compound; space group; case; theory; result; lab value
Co; Fm-3m; -; DFT (PBE); "cell length a 3.519 Å; theoretical density 8.983 g/cc; average nearest-neighbour interatomic distance 2.488 Å"; a = 3.544 Å (fcc, high-temperature phase), density = 8.8 g/cm³ (fcc, 298 K)
TaNbAsP; Pmm2; +0.75% biaxial strain in the (001) plane; r2SCAN meta-GGA; "cell length a 3.410 Å; unit-cell parameter b 3.420 Å; c 11.52 Å; theoretical density 9.387 g/cc; average nearest-neighbour interatomic distance 2.569 Å; distance from arsenic to the closest atom in its first coordination shell 2.609 Å"; -
ordered Ga0.5Al0.5Sb; No. 8; under biaxial strain of -1% in the (001) plane; DFT (PBE); "cell length a 6.226 Å; unit-cell parameter b 5.528 Å; c 6.284 Å; theoretical density 5.983 g/cc; average nearest-neighbour interatomic distance 2.819 Å; distance from aluminum to the closest atom in its first coordination shell 2.793 Å"; -
Al2Bi2Te3; R-3m; -; PBE+D3(BJ); "cell length a 4.075 Å; c 41.44 Å; theoretical density 7.144 g/cc; average nearest-neighbour interatomic distance 2.850 Å"; -
ordered NiGe0.5Si0.5; No. 25; [100] axis strained uniaxially by +1.6%; DFT (PBE); "cell length a 3.141 Å; unit-cell parameter b 3.337 Å; c 4.800 Å; theoretical density 7.197 g/cc; average nearest-neighbour interatomic distance 2.367 Å; distance from silicon to the closest atom in its first coordination shell 2.336 Å"; -
KO4Cl; No. 216; -; DFT (PBE); "cell length a 7.631 Å; theoretical density 2.071 g/cc; average nearest-neighbour interatomic distance 1.755 Å; distance from chlorine to the closest atom in its first coordination shell 1.466 Å; maximum distance from Cl to its first-shell neighbors 1.466 Å"; a = 7.47 Å (cubic KClO4 type, form stable above 295 C), density = 2.177 g/cm³ (cubic, 613 K, X-ray density, X-ray powder diffraction)
PtPdSe2S2; P-1; -1% uniaxial strain along [001]; rev-vdW-DF2; "cell length a 5.605 Å; unit-cell parameter b 5.717 Å; c 7.843 Å; theoretical density 6.928 g/cc; average nearest-neighbour interatomic distance 2.310 Å; distance from sulfur to the closest atom in its first coordination shell 2.130 Å"; -
NaCl-type indium monotelluride; -; -; r2SCAN meta-GGA; "cell length a 6.232 Å; theoretical density 6.653 g/cc; average nearest-neighbour interatomic distance 3.116 Å; distance from tellurium to the closest atom in its first coordination shell 3.116 Å; maximum distance from Te to its first-shell neighbors 3.116 Å"; "a = 6.177 Å (298 K); InTe (I4/mcm): density = 6.29 g/cm³ (298 K)"
NbW2CN2; P3m1; at 2 GPa; r2SCAN meta-GGA; "cell length a 3.088 Å; c 18.10 Å; theoretical density 11.12 g/cc; average nearest-neighbour interatomic distance 1.962 Å"; -
Hf3Ti4N7; No. 166; -; DFT (PBE); "cell length a 3.102 Å; c 53.00 Å; theoretical density 9.305 g/cc; average nearest-neighbour interatomic distance 2.184 Å; distance from titanium to the closest atom in its first coordination shell 2.147 Å; maximum distance from Ti to its first-shell neighbors 2.178 Å"; -
nickel disilicide (NiSi2); No. 225; -; DFT (PBE); "cell length a 5.451 Å; theoretical density 4.710 g/cc; average nearest-neighbour interatomic distance 2.360 Å"; a = 5.406 Å (cubic Fm-3m, diffraction), density = 4.86 g/cm³
InAlGe; P63/mmc; at 2 GPa; DFT (PBEsol); "cell length a 4.345 Å; c 7.723 Å; theoretical density 5.640 g/cc; average nearest-neighbour interatomic distance 2.728 Å; distance from germanium to the closest atom in its first coordination shell 2.509 Å; maximum distance from Ge to its first-shell neighbors 2.509 Å"; -
Cd6Te5Se; No. 157; under biaxial strain of +2.4% in the (0001) plane; DFT (PBE); "cell length a 8.203 Å; c 7.452 Å; theoretical density 5.321 g/cc; average nearest-neighbour interatomic distance 2.815 Å; distance from selenium to the closest atom in its first coordination shell 2.714 Å; maximum distance from Se to its first-shell neighbors 2.747 Å"; -
ThCr2Si2-type BaRu2As2; -; under biaxial strain of -2.25% in the (001) plane; DFT (PBE); "cell length a 4.101 Å; c 12.71 Å; theoretical density 7.605 g/cc; average nearest-neighbour interatomic distance 2.632 Å; distance from barium to the closest atom in its first coordination shell 3.455 Å; maximum distance from Ba to its first-shell neighbors 4.475 Å"; unstrained BaRu2As2 (ThCr2Si2-type tetragonal, I4/mmm): a = 4.152, c = 12.25 Å (300 K, powder XRD)
OsSb2; Pnnm; +1% uniaxial strain along [100]; r2SCAN meta-GGA; "cell length a 6.026 Å; unit-cell parameter b 6.706 Å; c 3.231 Å; theoretical density 11.03 g/cc; average nearest-neighbour interatomic distance 2.647 Å; distance from antimony to the closest atom in its first coordination shell 2.647 Å"; "OsSb2 (Pnnm): a = 5.938, b = 6.696, c = 3.204 Å (298 K, diffraction, on the paper's own axes); unstrained OsSb2 (loellingite, Pnnm): density = 11.291 g/cm³"
MgZnTi2O6; No. 146; under biaxial strain of +0.5% in the (0001) plane; DFT (PBE); "cell length a 5.135 Å; c 14.01 Å; theoretical density 4.383 g/cc; average nearest-neighbour interatomic distance 1.921 Å; distance from zinc to the closest atom in its first coordination shell 2.049 Å; maximum distance from Zn to its first-shell neighbors 2.273 Å"; -